Calculations on tetragonal CaIrZn<sub>3</sub> (space group #129) with r2SCAN meta-GGA yield a unscreened plasma energy of free electrons of 4.02 eV, a lowest plasmon of 12.63 eV, a plasmonic quality −ε1/ε2 at 633 nm of 0.22, a sunlight absorbed by an opaque piece of 45 %, a daylight through a 10 nm film of 22 % and a width of hyperbolic range of 0.00 eV.
Calculations on triclinic Cs<sub>2</sub>Hg<sub>3</sub>Ge<sub>2</sub>S<sub>8</sub> (space group #2) with r2SCAN+rVV10 yield an elastic constant (C45) of -0.6 GPa, an elastic constant (C46) of 0.6 GPa and an elastic constant (C56) of -0.1 GPa.
With r2SCAN meta-GGA, we obtain for tetragonal NbPd<sub>2</sub>Pt (space group #139) a field gradient Vzz (Nb) of -0.44 ×10²¹ V/m², a field gradient's asymmetry (Nb) of 0.00, a quadrupole coupling size (Nb) of 3.39 MHz, a highest NQR line (Nb) of 0.565 MHz, a field gradient Vzz (Pd) of 1.52 ×10²¹ V/m² and a field gradient's asymmetry (Pd) of 0.00.
With r2SCAN meta-GGA, we obtain for Cu3Zn (space group Pm-3m) a reflectance (450 nm) of 50 %, a reflectance (550 nm) of 72 %, a reflectance (633 nm) of 87 % and a reflectance (650 nm) of 89 %.
With r2SCAN meta-GGA, we obtain for cubic Hf<sub>6</sub>Ru<sub>7</sub>Ga<sub>16</sub> (space group #225) an electrons per atom (filled shells, Ga 4p) of 2.1 and a band centre from the Fermi level (filled shells, Ga 4p) of -3.89 eV.
With HSE06 hybrid DFT, we obtain for monoclinic BaTi<sub>3</sub>(BO<sub>3</sub>)<sub>4</sub> (space group #5) a sizes of the largest moments within atomic spheres (Ti) of 0.68 μB.
In experiments on GdZn (Pm-3m), the volume is 23.68 Å³/atom (diffraction). Calculations on CsCl-type GdZn with r2SCAN meta-GGA yield a volume of 23.0 Å³ per atom.
Calculations on monoclinic K<sub>2</sub>(H<sub>6</sub>TeO<sub>6</sub>)(SeO<sub>4</sub>) (space group #15) with r2SCAN meta-GGA yield an energy of formation of -1.23 eV per atom.
With r2SCAN meta-GGA, we obtain for hexagonal Ti<sub>6</sub>CrGa<sub>2</sub> (space group #189) a plasma frequency of 1.65 eV, a rms Fermi velocity of 1.77 ×10⁵ m/s, a resistivity times mean free path of 33.9 ×10⁻¹⁶ Ω m², a lowest plasma frequency of 1.21 eV, a highest plasma frequency of 2.28 eV and a resistivity times mean free path along best axis of 18.7 ×10⁻¹⁶ Ω m².
With r2SCAN meta-GGA, we obtain for orthorhombic Ti<sub>4</sub>GaC<sub>2</sub> (space group #63) a colour CIELAB (L*) of 75, a colour CIELAB (a*) of -3, a colour CIELAB (b*) of 2 and a colour CIELAB (C*) of 4.
With r2SCAN meta-GGA, we obtain for tetragonal Y<sub>2</sub>Al<sub>2</sub>Ge<sub>2</sub>C (space group #139) a mean Bader charge (Y) of 1.67 e, a mean Bader charge (Al) of 2.00 e, a mean Bader charge (Ge) of -2.16 e and a mean Bader charge (C) of -3.03 e.
Calculations on triclinic Li<sub>2</sub>Sr<sub>8</sub>B<sub>20</sub>O<sub>36</sub>(B<sub>2</sub>O<sub>5</sub>)(OH)<sub>2</sub> (space group #2) with r2SCAN shifted to the HSE06 gap yield a refractive index at 589 nm (at 3° from b) of 1.61, a refractive index at 589 nm (nearly perpendicular to the bc plane) of 1.65 and a refractive index at 589 nm (nearly perpendicular to the ab plane) of 1.66.
With r2SCAN+rVV10, we obtain for K6HgO2 (space group P-31m) a unscreened plasma energy of free electrons of 1.29 eV, a least unscreened plasma energy over polarisations of 1.17 eV, a lowest plasmon of 1.54 eV, a width of clear window above plasmon of 0.00 eV, a sunlight absorbed by an opaque piece of 68 % and a daylight through a 10 nm film of 83 %.
Calculations on K3CeP2S8 (space group P21/c) with r2SCAN+rVV10 yield an energy above hull of 0.0 meV/atom, a cohesive energy of 4.03 eV/atom and a density of 2.65 g/cm³.
With r2SCAN+rVV10, we obtain for C10H8ClN3O4 (space group P-1) a hole mass (at 10° from the normal to the ac plane) of 1.7 m_e and a hole mass (at 5° from a) of 6.8 m_e.
With r2SCAN+rVV10, we obtain for orthorhombic Y<sub>7</sub>Te<sub>2</sub> (space group #62) a magnetisation of 0.018 T and a spin polarisation at Fermi level of 2 %.
With HSE06 hybrid DFT, we obtain for orthorhombic CsI<sub>2</sub>Br (space group #62) a computed least direct gap of 2.87 eV, a computed band gap with spin-orbit coupling of 2.62 eV and a computed least direct gap with spin-orbit coupling of 2.62 eV.
With r2SCAN+rVV10 shifted to the HSE06 gap, we obtain for monoclinic C<sub>9</sub>H<sub>12</sub>N<sub>2</sub>O<sub>4</sub> (space group #9) a refractive index at long wavelengths of 1.60, an electronic permittivity of 2.56, a refractive index at 589 nm of 1.62, a birefringence at long wavelengths of 0.087, a birefringence at 589 nm of 0.091 and a Abbe number of 50.
With r2SCAN+rVV10, we obtain for tetragonal P$_2$Se$_6$U (space group P4$_2$/m, #84) an energy above hull of 0.0 meV/atom, a cohesive energy of 3.86 eV/atom, a density of 5.06 g/cm³ and a formation energy with spin-orbit coupling of -0.601 eV/atom.
With r2SCAN+rVV10, we obtain for triclinic In<sub>5</sub>Ga<sub>2</sub>Bi<sub>4</sub> (space group #2) an elastic constant (C24) of 2.6 GPa, an elastic constant (C25) of -0.5 GPa, an elastic constant (C26) of -0.1 GPa, an elastic constant (C34) of 0.9 GPa, an elastic constant (C35) of -0.5 GPa and an elastic constant (C36) of 0.2 GPa.
Calculations on orthorhombic BaBeBr<sub>4</sub> (space group #52) with HSE06 hybrid DFT yield a computed band gap of 5.78 eV.
Calculations on Rb3AlSe3 (space group C2/m) with HSE06 hybrid DFT yield a computed band gap of 3.26 eV.
Calculations on triclinic Ni<sub>6</sub>OF<sub>11</sub> (space group #1) with r2SCAN+U yield an elastic constant (C44) of 45.8 GPa, an elastic constant (C55) of 63.4 GPa, an elastic constant (C66) of 85.3 GPa, an elastic constant (C14) of 11.6 GPa, an elastic constant (C15) of 0.2 GPa and an elastic constant (C16) of 0.6 GPa.
With r2SCAN meta-GGA, we obtain for hexagonal Ac<sub>3</sub>MgAlS<sub>7</sub> (space group #173) an electrons per atom (filled shells, Al 3p) of 1.6, an electrons per atom (filled shells, Ac 6d) of 1.7, an electrons per atom (filled shells, Ac 5f) of 0.5, a band centre from the valence band top (filled shells, Ac 5f) of -2.79 eV, an electrons per atom (filled shells, S 3p) of 4.8 and a band centre from the valence band top (filled shells, S 3p) of -1.70 eV.
Calculations on Ba2Ag2Br (space group R-3m) with r2SCAN+rVV10 yield a permittivity at 633 nm (ε1) of -2.5 and a permittivity at 633 nm (ε2) of 10.
Calculations on Sr2PtZn2 (space group C2/m) with r2SCAN meta-GGA yield a mean Bader basin volume (Sr) of 21.5 Å³, a mean Bader basin volume (Pt) of 34.0 Å³ and a mean Bader basin volume (Zn) of 27.8 Å³.
With r2SCAN meta-GGA, we obtain for cubic Hf<sub>2</sub>RuRh (space group #225) a states at Fermi level with spin-orbit coupling of 0.75 per eV per atom and a cohesive energy with spin-orbit coupling of 6.71 eV/atom.
Calculations on orthorhombic RbNaPtS<sub>2</sub> (space group #36) with r2SCAN meta-GGA yield a quadrupole coupling size (Na) of 1.68 MHz and a highest NQR line (Na) of 0.838 MHz.
Calculations on monoclinic Cu2MgSiTe3S (space group No. 8) with r2SCAN+rVV10 yield an elastic constant (C11) of 103 GPa, an elastic constant (C12) of 33.9 GPa, an elastic constant (C13) of 51.8 GPa, an elastic constant (C22) of 97.5 GPa, an elastic constant (C23) of 47.5 GPa and an elastic constant (C33) of 76.1 GPa.
With r2SCAN meta-GGA, we obtain for orthorhombic Y<sub>5</sub>Sc (space group #65) a nearest neighbours (Y–Sc) of 3.52 Å and a nearest neighbours (Y–Y) of 3.52 Å.
Calculations on trigonal TmAgP<sub>2</sub>Se<sub>6</sub> (space group #163) with r2SCAN+rVV10 yield a bulk over shear modulus of 1.85, a longitudinal sound speed of 2.95 km/s, a transverse sound speed of 1.65 km/s, a mean sound speed of 1.84 km/s, a Debye temperature of 187 K and a minimum lattice thermal conductivity of 0.41 W/(m K).
Calculations on orthorhombic Nb<sub>3</sub>Ru<sub>3</sub>Ir<sub>2</sub> (space group #47) with r2SCAN meta-GGA yield a states at the Fermi level per eV per atom of its element (Nb 4d) of 0.51, a states at the Fermi level per eV per atom of its element (Ru 4d) of 0.61 and a states at the Fermi level per eV per atom of its element (Ir 5d) of 0.44.